Computed values

Q: What does mBEEF give for Ga2PSb in P3m1?
A: The electronic density of states near the Fermi level (within about 0.2 eV) is 0.025 states/eV per atom.

Q: What does DFT (PBEsol) give for I₂K in P-1?
A: The static dielectric constant κ is 11.

Task: estimate the DFT-LDA result for CrF₆Sr in R-3m.
Answer: total magnetic moment per atom 0.2 μB/atom

Q: What does PET-OMat-S (machine-learned potential) give for CaNiSi in P4/nmm?
A: The wavenumber of the lowest-lying optical phonon at the Brillouin zone centre (negative if imaginary) is 80.68 cm-1.

Task: estimate the DFT (r2SCAN) result for 2-MnP4 in P-1 (-1% biaxial strain in the (010) plane).
Answer: average volume per atom 14 A^3/atom
Experiment gives unstrained MnP4 (P-1) a volume of 14.61 Å³/atom (diffraction).

Q: What does DFT (PBEsol) give for C₂Sc₂Ta in C2/c?
A: The average volume per atom is 14 A^3/atom.

Q: What does DFT-LDA give for Ba₃O₄Sr in Cmmm (remark: doubtful: it includes the strain energy of another functional's geometry)?
A: The enthalpy of formation is -2.9 eV/atom.

Q: What does DFT (PBEsol) give for Cs2MgZnAg2Se4 in C222?
A: The polycrystalline longitudinal sound velocity is 2.551 km s⁻¹, the transverse sound velocity vt of the polycrystalline aggregate is 1.359 km s⁻¹ and the elastic-constant Debye temperature TD is 148.0 K.

Q: What does optPBE-vdW give for InSn in P4/mmm ([100] axis strained uniaxially by -2%)?
A: The calculated E_gap is 0.0 eV.
Experimentally, unstrained InSn (phase not stated) has a band gap of 0 eV (a metal, no gap).

Q: What does BEEF-vdW give for In3Ge in I4/mmm?
A: The ⟨vF⟩ is 9.871 10⁵ m/s.

Task: estimate the hybrid DFT (HSE06) result for HfPdZn₂ in P4/mmm.
Answer: enthalpy of formation -0.3 eV/atom

Q: What does DFT (r2SCAN) give for CuIn₂Zr in P4/mmm?
A: The wavenumber of the lowest-lying optical phonon at the Brillouin zone centre (negative if imaginary) is 77.90 cm-1.

Q: What does PET-OMat-S (machine-learned potential) give for C₃Hf₂Mo₂N in Pmmm?
A: The average volume per atom is 11 A^3/atom.

Task: estimate the DFT (PBEsol) result for O₆Pb₃Sn in R-3 (external pressure of 1.5 GPa).
Answer: average volume per atom 14 A^3/atom

Q: What does DFT (PBEsol) give for MoRh₃Ru₃W in Amm2?
A: The enthalpy of formation is -0.2 eV/atom.

Task: estimate the DFT (r2SCAN) result for Cu₃In₂O₆Y in C2/m.
Answer: average ε∞ 4.884 and orientationally averaged refractive index in the long-wavelength limit 2.210